Computed values

Q: What does PET-MAD-S 1.6 (machine-learned potential) give for Na<sub>2</sub>SrSiS<sub>4</sub> (I-42m)?
A: The lowest optical phonon at the zone centre (negative if imaginary) is 59.26 cm⁻¹.

Q: What does DFT (PBEsol) give for FeTeS (Pmn21)?
A: The lattice constant a is 3.613 Å, the lattice constant b is 4.773 Å, the lattice constant c is 5.776 Å, the density is 7.184 g/cm³, the mean distance to the nearest neighbour is 2.332 Å and the shortest distance from Te to its first shell of neighbours is 2.453 Å.

Task: estimate the DFT (PBEsol) result for MnRu<sub>3</sub> (R-3m) (remark: not the ground state).
Answer: energy of formation 0.46 eV/atom

Q: What does DFT-LDA give for AlBP2 (R3m)?
A: The lowest optical phonon at the zone centre (negative if imaginary) is 131.1 cm⁻¹.

Q: What does WC give for RbCdBr<sub>3</sub> (rubidium cadmium bromide) (P6<sub>3</sub>mc)?
A: The calculated band gap is 2.68 eV.

Q: What does r2SCAN meta-GGA give for GeSi<sub>5</sub>N<sub>8</sub> (Pm) (remark: doubtful: it includes the strain energy of another functional's geometry)?
A: The energy of formation is -1.08 eV/atom.

Q: What does LAK give for cubic cesium lead tribromide?
A: The mean electron mass is 0.26 m_e.

Experimentally, unstrained ZnSe0.5Te0.5 (alloy, F-43m) has a band gap of 2.3 eV.
Q: What does PBE+D3(BJ) give for Zn<sub>2</sub>SeTe (P3m1) (uniaxial strain ∥ [0001]: -1.2%)?
A: The calculated smallest direct gap is 0.767 eV.

Task: estimate the HSE03 result for BiSbO<sub>2</sub>Se<sub>2</sub> (Cmmm).
Answer: calculated band gap 0.00 eV

Task: estimate the PET-OMat-S (machine-learned potential) result for Ni2InGe (Fm-3m).
Answer: volume 14.4 Å³/atom

Q: What does GLLB-SC give for NaScHf<sub>2</sub>O<sub>6</sub> (I-42m)?
A: The calculated smallest direct gap is 6.094 eV.

Task: estimate the DFT (PBEsol) result for Co2Ni2GeSi3 (Pm) (+0.8% biaxial strain in the (001) plane).
Answer: density of states within about 0.2 eV of the Fermi level 0.383 states/eV per atom

Q: What does DFT (PBEsol) give for Sn3Ge3Si2 (P3m1)?
A: The calculated band gap is 0.00 eV.

Task: estimate the r2SCAN meta-GGA result for Rb<sub>2</sub>FBr (P4/mbm) (uniaxial strain ∥ [100]: -1%).
Answer: volume 30.3 Å³/atom

Task: estimate the PET-OMat-S (machine-learned potential) result for Ga5PAs2Sb2 (R3m).
Answer: volume 25.6 Å³/atom

Task: estimate the PET-OMat-S (machine-learned potential) result for Hf<sub>2</sub>W<sub>2</sub>CN<sub>3</sub> (P-6m2) (remark: without LO-TO splitting).
Answer: top optical phonon 606 cm-1

Task: estimate the MACE-MPA-0 (machine-learned potential) result for L21 MnNi<sub>2</sub>Ge.
Answer: volume 12.3 Å³/atom

Task: estimate the DFT (PBE) result for Ta<sub>6</sub>AlSi (Pm-3).
Answer: volume 17.2 Å³/atom

Q: What does DFT (PBEsol) give for In<sub>4</sub>Al<sub>2</sub>P<sub>3</sub>N<sub>3</sub> (Cm)?
A: The energy of formation is -0.21 eV/atom.

Q: What does PET-OMat-S (machine-learned potential) give for In<sub>5</sub>GaSbBi<sub>5</sub> (Pmm2) (remark: doubtful: it includes the strain energy of another functional's geometry)?
A: The energy of formation is 0.05 eV/atom.

Q: What does GLLB-SC give for CsCu2Br3 (Cmcm)?
A: The hole mass (harmonic mean over directions) is 1.569 m_e.

In the lab, In0.25Ga0.75N (alloy, wurtzite, P63mc) shows a band gap of 2.71 eV (film, spectroscopic ellipsometry).
Q: What does DFT-LDA give for InGa<sub>3</sub>N<sub>4</sub> (P6<sub>3</sub>mc) (under +1.12% shear between [1-100] and [0001])?
A: The calculated band gap is 1.17 eV.

Task: estimate the DFT (PBE) result for SiGe (Imm2) (+2% equibiaxial strain in (001), other strain components zero).
Answer: mean distance to the nearest neighbour 2.436 Å, shortest distance from Si to its first shell of neighbours 2.426 Å and longest distance from Si to its first shell of neighbours 2.486 Å

Q: What does PBE0 give for Ba<sub>4</sub>Zr<sub>3</sub>SnO<sub>12</sub> (P4/mmm)?
A: The calculated band gap is 5.13 eV.

Q: What does EAM (force field) give for L12 PdCo<sub>3</sub> (fixed PdCu<sub>3</sub> cell) (remark: without LO-TO splitting)?
A: The top optical phonon is 258 cm-1.

Q: What does SevenNet-0 (machine-learned potential) give for Hf<sub>2</sub>ZrGeO<sub>8</sub> (Cm)?
A: The volume is 14.1 Å³/atom.

As measured, Ni (Fm-3m) has a density of 8.9 g/cm³ (fibre). As measured, Ni (bcc, Im-3m) has a = 2.82 Å (film, for GaAs(001), epitaxial on GaAs(001), grown at 170 K).
Task: estimate the DFT (PBEsol) result for body-centered cubic nickel.
Answer: lattice constant a 2.754 Å, density 9.329 g/cm³, mean distance to the nearest neighbour 2.385 Å and shortest distance from Ni to another atom 2.385 Å

Task: estimate the HSE06@PBE result for zinc-blende tin carbide (uniaxial strain ∥ [110]: -1.6%).
Answer: calculated smallest direct gap 1.506 eV

Task: estimate the DFT (PBEsol) result for Fe<sub>3</sub>PtCo<sub>4</sub> (P4/mmm).
Answer: energy of formation -0.02 eV/atom

Task: estimate the DFT (PBEsol) result for InAl<sub>3</sub>Sb<sub>4</sub> (Pmm2).
Answer: density of states within about 0.2 eV of the Fermi level 0.615 states/eV per atom

Q: What does DFT (PBEsol) give for Y2Ti2O3S3 (P-4m2) (at 5 GPa)?
A: The calculated band gap is 0.00 eV.

Task: estimate the DFT (PBE) result for a 2D sheet of MoReS<sub>4</sub>.
Answer: work function 4.50 eV